CdZn2Te3 (space group Cmc2_1) / LAK (remark: doubtful: it includes the strain energy of another functional's geometry) / formation energy from the elements: -0.59 eV per atom
P4Te3S3 (space group Cm) / HSE06+D3(BJ) / calculated direct band gap: 1.003 eV
Al2In4N5As (space group P3m1) / r2SCAN+rVV10 / density of states within about 0.4 eV of the Fermi energy: 0.147 states/eV per atom
WAs (space group Pnma) / GGA-PBEsol / density of states within about 0.2 eV of the Fermi energy: 0.442 states/eV per atom
Co3CrSc2 (space group R-3m) / SevenNet-l3i5 (machine-learned potential) / stiffness matrix element C44: 28.41 GPa / ν_VRH: 0.379 / speed of sound (longitudinal, polycrystalline): 5.345 km s⁻¹ / polycrystalline transverse sound velocity: 2.363 km s⁻¹ / θ_D^el: 332.3 K
C4S6 (space group P2_1/c), -3% biaxial strain in the (010) plane, other dimensions held / HSE06+D3 / mean distance to the closest neighbouring atom: 1.615 Å / min. S–1NN distance: 1.640 Å / longest S bond length in the first coordination shell: 1.720 Å
OsLaSbO6 (space group P312) / GGA-PBEsol (remark: doubtful) / mean bond length between the Os site and its 6 nearest neighbours: 1.992 Å
Re2NbS4Se2 (space group P3m1) / BEEF-vdW / formation energy from the elements: -0.45 eV per atom
C12H14N4O6Zn (space group P-1), at 1 GPa / r2SCAN+D4 / conduction-band effective mass: 1.64 m_e
ZnMn4Hf (space group F-43m) / PET-OMat-S (machine-learned potential) / shear modulus (VRH average): 47.01 GPa / Hill-averaged Young's modulus: 127.4 GPa / stiffness matrix element C11: 210.6 GPa / stiffness matrix element C12: 114.4 GPa / stiffness matrix element C44: 46.31 GPa / ν_VRH: 0.355
RuPu (space group Pm-3m), +1.6% uniaxial strain along [110] / PBEsol+SOC (remark: doubtful) / density of states within about 0.2 eV of the Fermi energy: 2.416 states/eV per atom / largest atomic spin magnetic moment: 4.221 μ_B / largest magnitude of the atomic orbital moment μ_L: 1.872 μ_B
CuPtBa2Sb2 (space group P-6m2) / GGA-PBEsol / volume: 28.5 Å3/atom
tantalum trioxide (space group Pm-3m) / MS-B86bl / calculated bandgap energy: 0.00 eV
AlCr2MoC2 (space group P6_3/mmc) / PET-OMat-S (machine-learned potential) / bulk modulus B_0: 177 GPa
TaCu2Al5 (space group I4/mmm) / r2SCAN meta-GGA / volume: 14.4 Å3/atom
bismuth(III) selenide (space group P31c) / r2SCAN meta-GGA / volume: 30.8 Å3/atom; vs experiment: Bi2Se3 (R-3m): volume = 28.38 Å³/atom (diffraction)